DFT results

Within GGA-PBEsol, orthorhombic Ag3BrI2 [Imm2] is found to have a cell volume per atom of 32 Å³/atom.
Within HISS, a (10-10) film of Pd4Cu3Ga2 (about 7 Å thick (on the ordered crystal's own axes)) is found to have a N(E) within ~0.2 eV of EF of 0.242 states/eV per atom.
Within GGA-PBEsol, cubic MgPd2Sb(110) surface [Fm-3m] (9.1-Å-thick slab) is found to have a surface formation energy of 0.8 J/m2.
Within r²SCAN, hexagonal Mn3Fe2Ge3 [P6_3/mcm] is found to have a N(E) within ~0.4 eV of EF of 0.456 states/eV per atom, a spin polarization near the Fermi level of -33.59 % and a largest local spin magnetic moment μ_spin of 3.560 μB.
An In_{Sn} center in triclinic Y2ZnSn [P-1] (substitution level 1/8) was studied in PET-OMAD-S (machine-learned potential), where its energy of substitution equals 0.8 eV.
A Ga_{In} center (site 1 of 4) in a sheet of In4Se3S (doped with 6.25% gallium) was studied in HSE, where its computed maximum gap around the Fermi energy equals 2.339 eV and its computed ε(lowest unoccupied) − ε(highest occupied) equals 2.339 eV.
Within BEEF-vdW, the (100) surface of YRh2Zn4 [P42/mnm] (7.4 Å film) (remark: doubtful: it includes the strain energy of another functional's geometry) is found to have a surface formation energy of 1.3 J/m2.
Within HSEsol, hexagonal BaGa(11-20) surface [P6_3/mmc] (8.4-Å-thick slab) (remark: doubtful) is found to have a N(E) within ~0.2 eV of EF of 0.989 states/eV per atom.
CsCl-type YbZn was studied in r²SCAN, where its unit cell dimension a equals 3.544 angstrom. In the lab, it shows a = 3.629 Å (diffraction).
orthorhombic CaYCu2Ga4(110) surface [Amm2] (7.1-Å-thick slab) was studied in HSE (remark: doubtful), where its N(E) within ~0.2 eV of EF equals 0.247 states/eV per atom.
Within HSE, orthorhombic Mg3Zn2(100) surface [Immm] (4.4-Å-thick slab) is found to have a computed bandgap energy of 0.0 eV.
A Pb_{Zn} center (6-fold site) in hexagonal Zn2Mo3O8 [P6_3mc] (substitution level 1/4) was studied in HSE (remark: doubtful: this method may have relaxed the cell to another structure than the given one), where its unit cell dimension a equals 5.731 angstrom, its lattice constant c equals 11.08 angstrom, its mean dopant-site bond length (CN = 6) equals 2.458 angstrom and its per-atom volume change ΔV/V0 equals 6.088 %.